* Mn2HgCdS4 (No. 121): r2SCAN meta-GGA magnetic moment 1.25 μB/atom
* Bi2RuAlO6 (R-3m): GGA-PBEsol magnetic moment 0.10 μB/atom
* Mg4VO5 (I4/m), spins parallel: HSE06 hybrid DFT magnetic moment 0.30 μB/atom
* hexagonal GdZn$_{5}$ (P6/mmm, #191): BEEF-vdW magnetic moment 1.17 μB/atom
* monoclinic NiAg$_{2}$CuO$_{4}$ (P2/m, #10): GGA-PBEsol magnetic moment 0.09 μB/atom
* tetragonal FeIr$_{6}$Cu (P4/mmm, #123), -1.2% uniaxial strain along [110]: rVV10 magnetic moment 0.37 μB/atom
* NbCr3C4 (Pm-3m), -3% biaxial strain in the (001) plane: SCAN+rVV10 magnetic moment 0.78 μB/atom
* trigonal Pt$_{2}$Re$_{2}$Se$_{5}$Te$_{3}$ (P3m1, #156): r²SCAN+rVV10 magnetic moment 0.11 μB/atom
* Mn3Sn (Fm-3m), -1.5% uniaxial strain along [001]: OFR2 (remark: not the ground state) magnetic moment 1.77 μB/atom
* UCo3 (R-3m), +4.5% biaxial strain in the (0001) plane, other dimensions held: r2SCAN meta-GGA (remark: doubtful) magnetic moment 0.26 μB/atom
* tetragonal W$_{3}$MoCu$_{2}$Co$_{10}$ (P4/mmm, #123): v2-sregTM magnetic moment 0.25 μB/atom
* tetragonal CaMnAsH (P4/nmm, #129), at 5 GPa: GGA-PBEsol magnetic moment 0.40 μB/atom
* hexagonal MnCo$_{3}$ (P6$_{3}$/mmc, #194): r2SCAN meta-GGA magnetic moment 2.23 μB/atom [observed: Co0.75Mn0.25 (alloy, Fm-3m): saturation moment per atom 0.5 μB (magnetisation)]
* rhombohedral CoTiCl$_{6}$ (R$\bar{3}$, #148): SCAN magnetic moment 0.38 μB/atom
* orthorhombic FePt$_{2}$Ni (Pmmm, #47): vdW-DF-cx magnetic moment 1.04 μB/atom
* LiNbO3-type TiNiO$_{3}$: DFT-LDA (remark: not the ground state; doubtful: the run may have ended in a false, metastable or unconverged electronic or spin state) magnetic moment 0.00 μB/atom [observed: TiNiO3 (R-3): saturation moment per atom 0.446 μB (in a saturating field, 1.5 K, pulsed-field magnetisation)]
* cubic MoMnFeZn (F$\bar{4}$3m, #216): PBEsol+SOC magnetic moment 0.22 μB/atom
* V2MnSn5Si (C2), +2.4% biaxial strain in the (001) plane: GGA-PBEsol (remark: doubtful) magnetic moment 0.14 μB/atom
* Zr4Co3NiSi4 (I-42m): SCAN+rVV10 magnetic moment 0.25 μB/atom
* tetragonal PtCo$_{3}$Ag$_{3}$Cu (P$\bar{4}$m2, #115): LAK magnetic moment 0.75 μB/atom
* tetragonal WCr$_{2}$PtC (P4/mmm, #123): WC magnetic moment 0.00 μB/atom
* Fe5Co6Pb (Immm), on the lattice of Fe5Co6Ga: HSE06 hybrid DFT magnetic moment 2.17 μB/atom
* tetragonal Ti$_{4}$CoCu$_{8}$Al$_{3}$ (P4/mmm, #123): optB88-vdW magnetic moment 0.25 μB/atom
* monoclinic MoCrSb$_{4}$ (Cm, #8): HISS magnetic moment 0.00 μB/atom
* orthorhombic Ta$_{2}$IrCo$_{3}$Ni$_{2}$ (Cmmm, #65): r2SCAN meta-GGA magnetic moment 0.23 μB/atom
* orthorhombic FePt$_{2}$Pd (Pmmm, #47), on the lattice of FePt2Ni: r2SCAN meta-GGA magnetic moment 1.04 μB/atom
* monoclinic ZrV$_{2}$Te$_{4}$ (C2/m, #12): HSE06 hybrid DFT magnetic moment 0.00 μB/atom
* monoclinic C$_{12}$H$_{24}$MnN$_{6}$O$_{2}$S$_{4}$ (P2$_{1}$/c, #14): rVV10 magnetic moment 0.10 μB/atom
* cubic WNi$_{7}$ (Fm$\bar{3}$m, #225), +2.4% uniaxial strain along [111]: HSE06 hybrid DFT (remark: doubtful) magnetic moment 0.15 μB/atom
* monoclinic MnPt$_{2}$Ni$_{4}$ (C2/m, #12): HSE06 hybrid DFT magnetic moment 1.19 μB/atom
* orthorhombic FeRuGa (Amm2, #38): optPBE-vdW magnetic moment 0.43 μB/atom
* hexagonal V$_{3}$Nb$_{3}$Ge$_{2}$Si (P$\bar{6}$2m, #189), spins ferromagnetic: LAK magnetic moment 0.43 μB/atom